Calculated properties

Ba2YNbO6 in Fm-3m was studied in PBEsol, harmonic, where its lowest optical phonon at Γ (negative if imaginary) by PBEsol equals -102 cm⁻¹, its highest phonon at Γ without the LO shift by PBEsol equals 805 cm⁻¹, its lowest phonon among the waves that double the cell (negative if imaginary) by PBEsol equals -67 cm⁻¹, its most imaginary phonon (negative, or 0 if there is none) by PBEsol equals -102 cm⁻¹, its top of the phonon spectrum by PBEsol equals 805 cm⁻¹ and its frequency of the octahedra's tilt (negative if imaginary) by PBEsol equals -102 cm⁻¹. Experiment gives it a highest zone-centre phonon of 806 cm⁻¹ (powder, Raman).

Li2CaTiO4 in Pmn21 (element: Ti) was studied in PBEsol, harmonic, where its lowest optical phonon at Γ (negative if imaginary) by PBEsol equals 117 cm⁻¹, its highest phonon at Γ without the LO shift by PBEsol equals 778 cm⁻¹, its lowest phonon among the waves that double the cell (negative if imaginary) by PBEsol equals 48 cm⁻¹, its most imaginary phonon (negative, or 0 if there is none) by PBEsol equals 0 cm⁻¹, its top of the phonon spectrum by PBEsol equals 848 cm⁻¹ and its mean phonon frequency by PBEsol equals 378 cm⁻¹.

SrCa5P4 in P-3m1 (element: Sr) was studied in PBEsol, harmonic, where its lowest optical phonon at Γ (negative if imaginary) by PBEsol equals 74 cm⁻¹, its highest phonon at Γ without the LO shift by PBEsol equals 275 cm⁻¹, its lowest phonon among the waves that double the cell (negative if imaginary) by PBEsol equals 40 cm⁻¹, its most imaginary phonon (negative, or 0 if there is none) by PBEsol equals 0 cm⁻¹, its top of the phonon spectrum by PBEsol equals 336 cm⁻¹ and its mean phonon frequency by PBEsol equals 179 cm⁻¹.

Within PBEsol, harmonic, Be2NH in R-3m is found to have a lowest optical phonon at Γ (negative if imaginary) by PBEsol of 511 cm⁻¹, a highest phonon at Γ without the LO shift by PBEsol of 2090 cm⁻¹, a lowest phonon among the waves that double the cell (negative if imaginary) by PBEsol of 140 cm⁻¹, a most imaginary phonon (negative, or 0 if there is none) by PBEsol of 0 cm⁻¹, a top of the phonon spectrum by PBEsol of 2300 cm⁻¹ and a mean phonon frequency by PBEsol of 722 cm⁻¹.